| Formula | Symmetry | Case | Theory | Remark | Result | lab value |
|---|---|---|---|---|---|---|
| monoclinic Al5GaAs2P4 | Cm | tellurium dopant on a phosphorus site (site 2 of 4), site fraction 1/12 | GGA-PBE | - | average DOS within approximately ±0.4 eV of the Fermi level 0.208 states/eV per atom | - |
| orthorhombic Ta2HfC3 | Immm | (010) face, film 4.5 angstroms in thickness | GGA-PBEsol | - | computed bandgap 0.00 eV | - |
| tetragonal spinel NbZnLiO4 | - | neutral lithium on the niobium site, supercell of 28 atoms | GGA-PBEsol | - | computed widest gap in the density of states around EF 1.936 eV; computed energy gap between occupied and unoccupied states 0.000 eV | - |
| NiCuAl | Cm | (010) surface, 4.1 Å film | r²SCAN | doubtful: it includes the strain energy of another functional's geometry | surface formation energy 2.01 J m-2 | - |
| NaInSe2 | R-3m | - | GGA-PBEsol | - | a 3.972 Å; cell parameter along the c axis 20.90 Å | a = 3.972, c = 20.89 Å (powder, X-ray diffraction) |
| monoclinic InAlGa6N8 | Cm | - | r²SCAN | - | harmonic average of the effective mass of holes over crystal directions 0.590 m_e; enthalpy of mixing ΔH_mix from the Cm end members Ga3AlN4 and Ga3InN4 6.273 meV atom⁻¹ | - |
| monoclinic Ag2NaLiO2 | C2/c | neutral sodium on the lithium site, supercell of 24 atoms | HSE06@PBE | - | computed widest gap in the density of states around EF 2.083 eV; computed energy gap between occupied and unoccupied states 2.083 eV | - |
| cubic HfZrCaBaO6 | F-43m | - | GW (G₀W₀@PBE) | - | computed bandgap 5.02 eV | - |
| cubic TiTaSr2O6 | Fm-3m | - | GGA-PBE | doubtful: the cell and its end members may not have kept one structure | enthalpy of mixing ΔH_mix from the Pm-3m end members SrTiO3 and SrTaO3 -50.20 meV atom⁻¹ | - |
| NiSi | - | slab cut parallel to the (001) plane, t ≈ 11 Å, outermost Si atoms replaced with Al | GGA-PBE | - | mean nearest-neighbour distance 2.283 Å; z_max − z_min of the atomic positions 10.11 Å; dNN between a substituted site and the rest of the film 2.336 Å | - |
| RbZn4As3 | P4/mmm | neutral As interstitial, 32-atom cell | r²SCAN | - | largest host-atom relaxation distance 1.102 Å | - |
| monoclinic GaCuAsCl | Cc | - | PET-OMAD-S (machine-learned potential) | - | softest optical mode frequency at q = 0 (negative if unstable) 31.68 cm^-1 | - |
| rhombohedral Sb2SeTe2 | R3m | two-dimensional structure, 1 monolayer | r²SCAN+D4 | doubtful | electron affinity χ 4.57 eV | - |
| orthorhombic CuNi2Ir | Pmmm | (110) face, film 8.4 angstroms in thickness | GGA-PBE | - | average DOS within approximately ±0.2 eV of the Fermi level 1.617 states/eV per atom | - |
| monoclinic ordered Hf0.5Ti0.5Si | P2_1/m | (010) face, film 7.4 angstroms in thickness | GGA-PBEsol | - | surface formation energy 2.12 J m-2 | - |
| D019 SnMg3 | - | (0001) face, film 5.1 angstroms in thickness | MACE-MPA-0 (machine-learned potential) | - | surface formation energy 0.49 J m-2 | - |
| trigonal GeSi4C | P3m1 | - | LDA | doubtful: it includes the strain energy of another functional's geometry | ΔEf 0.32 eV/atom | - |
| tetragonal ordered AlP0.5As0.5 | P-4m2 | neutral oxygen interstitial, 32-atom supercell, elemental reference states | GGA-PBEsol | - | defect formation enthalpy ΔHf -1.96 eV | - |
| pyrolusite (MnO2) | - | (100) face, film 8.9 angstroms in thickness | SevenNet-0 (machine-learned potential) | not the ground state | surface formation energy 0.96 J m-2 | - |
| hexagonal MoSeTe | P6_3mc | neutral molybdenum-site vacancy, supercell of 24 atoms | LDA | doubtful | total spin moment per cell 0.314 μB; maximum local spin moment 0.066 μB | - |
| rhombohedral TaS2 | R-3m | two-dimensional structure, 2 monolayers | r²SCAN+D3(BJ) | - | cleaving energy 0.48 J m-2 | - |
| half-Heusler SnAuY | - | - | r²SCAN | - | atomic volume 25.1 Å3/atom | SnAuY (P63mc): volume = 22.87 Å³/atom (diffraction) |
| CsKAg4Cl4IBr | Pm | - | GGA-PBEsol | - | bulk modulus K 10 GPa | - |
| face-centered cubic Pt | - | - | LAK | - | average DOS within approximately ±0.4 eV of the Fermi level 1.524 states/eV per atom | - |